Simulation summary

## Sc4Ru3Al (R-3m)
DFT-r2SCAN results
ρλ figure of merit along the worst transport axis: 16.5 ×10⁻¹⁶ Ω m²

## ZrFe4In (F-43m)
DFT-r2SCAN results
R at λ = 450 nm: 49 %
R at λ = 550 nm: 55 %
R at λ = 633 nm: 58 %
R at λ = 650 nm: 57 %

## Y3PdZn3Ge2 (P-62m)
DFT-r2SCAN results
unsigned quadrupole coupling constant (QCC) of Ge: 44.5 MHz
frequency of the uppermost Ge NQR line: 7.41 MHz

## Mg5RhPt6 (Immm)
DFT-r2SCAN results
unscreened Drude plasma energy: 3.79 eV
minimum principal-axis bare plasma energy ħω_p,min: 2.84 eV
lowest bulk plasmon energy: 16.24 eV
plasmonic figure of merit −ε′/ε″ at 633 nm: 0.45
solar absorptance of an opaque sample: 33 %
daylight transmission at 10 nm thickness: 22 %

## Hf4Co7Si6 (Im-3m)
DFT-r2SCAN results
total spin moment (SOC included): 0.77 μB per formula unit

## YRh2PtB (P4/mmm)
DFT-r2SCAN results
R at λ = 450 nm: 57 %
R at λ = 550 nm: 58 %
R at λ = 633 nm: 57 %
R at λ = 650 nm: 58 %

## Pb2ZrTiO6 (R3m)
DFT-r2SCAN results
Zr-site V_zz: 2.68 ×10²¹ V/m²
zirconium electric field gradient (EFG) asymmetry parameter: 0.00
unsigned quadrupole coupling constant (QCC) of Zr: 11.4 MHz
frequency of the uppermost Zr NQR line: 3.42 MHz
Ti-site V_zz: 1.78 ×10²¹ V/m²
titanium electric field gradient (EFG) asymmetry parameter: 0.00

## MgCu2Au6 (C2/m)
DFT-r2SCAN results
Mg-site V_zz: -0.79 ×10²¹ V/m²
magnesium electric field gradient (EFG) asymmetry parameter: 0.73
unsigned quadrupole coupling constant (QCC) of Mg: 3.82 MHz
frequency of the uppermost Mg NQR line: 1.06 MHz
Cu-site V_zz: -0.79 ×10²¹ V/m²
copper electric field gradient (EFG) asymmetry parameter: 0.19

## ScPtAu2 (I-4m2)
DFT-r2SCAN results
minimum platinum–gold bond distance d_min: 2.85 Å
minimum scandium–gold bond distance d_min: 2.85 Å

## MgMnCm2O6 (P21/c)
r²SCAN+U results
average atomic basin volume of magnesium from Bader analysis: 4.4 Å³
average atomic basin volume of manganese from Bader analysis: 6.5 Å³
mean Bader volume per curium atom: 16.1 Å³
average atomic basin volume of oxygen from Bader analysis: 11.8 Å³

## Cs2PdF6 (Fm-3m)
DFT-r2SCAN results
volume: 20.3 Å³/atom
expt.: volume = 20.25 Å³/atom (diffraction)

## C26H14F4I2N6 (P-1)
r²SCAN+rVV10 results
formation energy per atom: -0.06 eV atom⁻¹

## C12H11N3O3 (P-1)
r²SCAN+rVV10 results
calculated band gap E_g: 2.17 eV

## SrRu2O6 (P6_3/mcm)
DFT-HSE06 results
calculated band gap E_g: 2.34 eV
expt.: SrRu2O6 (P-31m): band gap = 0.4 eV (single crystal, 10 K, Ru L3 RIXS)

## TiV2Fe3 (P4/mmm)
DFT-r2SCAN results
unsigned quadrupole coupling constant (QCC) of V: 0.126 MHz
frequency of the uppermost V NQR line: 0.027 MHz

## CaFe2(PO4)2(OH) (Pbam)
r²SCAN+U results
elastic shear modulus: 51.4 GPa
elastic modulus (E): 133 GPa
Poisson's coefficient ν: 0.30
crystallographic density D_x: 3.59 g cm⁻³
bulk modulus: 108 GPa
elastic anisotropy (universal index): 0.27
expt.: density = 3.615 g/cm³ (melonjosephite, X-ray cell)

## C12H12N2O3S (P-1)
r²SCAN+rVV10 results
n-type DOS effective mass: 14 m_e
N_C (300 K): 1.3e+21 cm^-3
CB1–CB2 separation: 0.00 eV
effective mass of holes: 6.9 m_e
valence-band density-of-states effective mass: 5.6 m_e
VB effective density of states at 300 K: 3.4e+20 cm^-3

## Na2Pb3S4 (C2/m)
DFT-HSE06 results
calculated band gap E_g: 2.03 eV

## Ca2Ni3Ga4 (Fmmm)
DFT-r2SCAN results
Ca-site V_zz: -1.49 ×10²¹ V/m²
calcium electric field gradient (EFG) asymmetry parameter: 0.85
unsigned quadrupole coupling constant (QCC) of Ca: 1.47 MHz
frequency of the uppermost Ca NQR line: 0.290 MHz
Ga-site V_zz: -5.66 ×10²¹ V/m²
gallium electric field gradient (EFG) asymmetry parameter: 0.05

## PuI2Br (Immm)
r²SCAN+rVV10 results
m_e*[010]: 2.8 m_e
electron effective mass m_e* along the a direction: 7.1 m_e

## La3Sc7Ir4 (C2/m)
DFT-r2SCAN results
average atomic basin volume of lanthanum from Bader analysis: 24.9 Å³
average atomic basin volume of scandium from Bader analysis: 14.8 Å³
average atomic basin volume of iridium from Bader analysis: 36.7 Å³

## BaAu6Al (R-3m)
DFT-r2SCAN results
Re(ε) at 633 nm: -4.8
Im(ε) at 633 nm: 22

## Mn5B2P (I4/mcm)
DFT-r2SCAN results
normalized volume derivative of the magnetic moment, (V/M)(dM/dV): 0.91
bulk modulus: 182 GPa

## MgIn3Sn3 (R-3)
DFT-r2SCAN results
Re(ε) at 633 nm: -42
Im(ε) at 633 nm: 23

## Ba2CaSi2O6 (R-3m)
r²SCAN+SOC results
hole-band spin splitting: 0.00 meV
linear spin-splitting coefficient for holes: 0.00 eV Å
magnitude of the conduction-band spin splitting: 0.00 meV
conduction-band spin-splitting constant α: 0.00 eV Å

## Sr2Mg15Zn2 (R-3m)
DFT-r2SCAN results
R at λ = 450 nm: 81 %
R at λ = 550 nm: 81 %
R at λ = 633 nm: 81 %
R at λ = 650 nm: 80 %

## BaSrGa4O8 (P-31m)
DFT-r2SCAN results
minimum gallium–oxygen bond distance d_min: 1.83 Å
minimum strontium–oxygen bond distance d_min: 2.52 Å
minimum barium–oxygen bond distance d_min: 3.01 Å

## V4CrIr (Cmmm)
DFT-r2SCAN results
V–V nearest-neighbor distance: 2.56 Å
minimum vanadium–chromium bond distance d_min: 2.57 Å
minimum vanadium–iridium bond distance d_min: 2.57 Å

## (NH4)2ZnF4 (P2_1/c)
r²SCAN+rVV10 shifted to the HSE06 gap results
n_∞: 1.46
electronic dielectric constant: 2.15
refractive index at 589 nm: 1.47
long-wavelength Δn: 0.013
optical anisotropy Δn (589 nm): 0.013
Abbe number: 98

## InTaO4 (Pnc2)
DFT-r2SCAN results
In-site V_zz: -7.05 ×10²¹ V/m²
indium electric field gradient (EFG) asymmetry parameter: 0.76
unsigned quadrupole coupling constant (QCC) of In: 132 MHz
frequency of the uppermost In NQR line: 20.9 MHz
Ta-site V_zz: -24.8 ×10²¹ V/m²
tantalum electric field gradient (EFG) asymmetry parameter: 0.72

## Bi2SnSe4 (Cmcm)
r²SCAN+rVV10 results
single-crystal elastic constant C44: 0.7 GPa
single-crystal elastic constant C55: 13.9 GPa
single-crystal elastic constant C66: 31.4 GPa

## Ca2Rh2Si (C2/c)
DFT-r2SCAN results
Im ε_inter at ħω = 0.5 eV: 46
Im ε_inter at ħω = 0.75 eV: 30
Im ε_inter at ħω = 1 eV: 24
Im ε_inter at ħω = 1.25 eV: 22
Im ε_inter at ħω = 1.5 eV: 18
Im ε_inter at ħω = 2 eV: 17